Computed values

[DFT-HSE06] Ag2PdO2 in Immm, -1% biaxial strain in the (010) plane: computed smallest direct gap = 2.204 eV
[SCAN0] hafnium trisulphide (HfS₃) in P2₁/m, uniaxial strain ∥ [100]: +3%: computed smallest direct gap = 2.857 eV [experiment: HfS3 (monoclinic ZrSe3-type, P21/m): smallest direct gap = 2.3 eV (nanostructure, UV-vis-NIR absorption)]
[HSE12s] B₂GaO₆Y in R3̄: computed smallest direct gap = 7.592 eV, hole mass (harmonic mean over directions) = 2.184 m_e
[evGW@r²SCAN] AlBGa₄N₆ in P3m1: computed smallest direct gap = 4.151 eV